DFT results

1. WMo3S8 (Imm2): SevenNet-0 (machine-learned potential) (remark: doubtful: it includes the strain energy of another functional's geometry) formation energy -0.88 eV per atom
2. orthorhombic SbNbF₈ (Cmmm): PBE+D3(BJ) formation energy -2.66 eV per atom
3. La2PbSnO6 (P4/mmm): TPSS (remark: doubtful: it includes the strain energy of another functional's geometry) formation energy -1.87 eV per atom
4. scheelite-type hafnium silicate (I4₁/a): RPBE (remark: doubtful: it includes the strain energy of another functional's geometry) formation energy -2.89 eV per atom [lab value: HfSiO4 (I41/amd): formation enthalpy = -2050 kJ/mol (powder, 298 K, drop solution calorimetry)]